Simulation summary

ZrNbO4 in P-4m2, neutral Nb-on-Zr antisite, 24-atom cell / DFT-LDA (remark: doubtful) / density of states within about 0.4 eV of the Fermi energy: 0.642 states/eV per atom
SnMg2S3 (010) surface in Immm, no. 71, 13.7 Å thick film / optB86b-vdW / calculated energy gap: 1.08 eV
C40 NbSi2 in P6422, (0001) surface, 6.6 Å film / r²SCAN / electron work function: 4.08 eV; vs experimental value: NbSi2 (P6222): work function = 4.19 eV (298 K)
MnNiTe2 in R-3m / GGA-PBEsol / a-axis lattice constant: 3.819 Å / unit-cell edge length c: 18.95 Å / density ρ: 7.674 g cm⁻³ / mean nearest-neighbour (NN) spacing: 2.682 Å / shortest interatomic distance d_min: 2.649 Å
orthorhombic antimony selenide / rVV10 / a-axis lattice constant: 12.12 Å / lattice parameter b: 4.085 Å / unit-cell edge length c: 11.65 Å / density ρ: 5.529 g cm⁻³ / mean nearest-neighbour (NN) spacing: 2.717 Å / mean spacing of neighbouring layers: 6.062 Å; vs experimental value: a = 11.775, b = 3.975, c = 11.626 Å (orthorhombic, 300 K, Pnma setting, powder XRD, on the paper's own axes), density = 5.81 g/cm³ (300 K)
Sc2Ge2S5 in P-3m1, no. 164, two-dimensional (2D) nanosheet, number of layers: 2 / r2SCAN+rVV10 / mean nearest-neighbour (NN) spacing: 2.589 Å / distance between the outermost atomic planes: 27.28 Å / mean spacing of neighbouring layers: 15.18 Å
Au2Bi in Fd-3m, neutral Au vacancy, 24-atom cell / optB86b-vdW (remark: doubtful) / density of states within about 0.4 eV of the Fermi energy: 0.288 states/eV per atom
silica (010) surface in Cc, no. 9, 13.1 Å thick film / PBE+D3 / electron affinity: 4.96 eV; vs experimental value: SiO2 (phase not stated): electron affinity = 0.9 eV
ordered Si0.5Sn0.5 (001) surface in Pmma, no. 51, 6.0 Å film with H-terminated surfaces / GGA-PBE / ionization energy: 4.93 eV
NaLi5Cl4Br2 in C2/m / WC (remark: doubtful: it includes the strain energy of another functional's geometry) / E_mix (ref. Li3Cl2Br and Na3Cl2Br, both Immm): 10.64 meV per atom
TaWSe4 in P-6m2, I substituting for Se (next to 3 Ta), 1 in 16 / SevenNet-0 (machine-learned potential) (remark: doubtful: it includes the strain energy of another functional's geometry) / energy of substitution: 0.62 eV
ordered GeS0.5Se0.5, neutral selenium-on-germanium antisite (next to 1 S and 2 Se) in a sheet, 32 atoms per supercell / GGA-PBEsol / distance between the outermost atomic planes: 2.779 Å / average outward breathing displacement of the defect's nearest neighbours: 0.026 Å / greatest distance moved by any host atom: 0.432 Å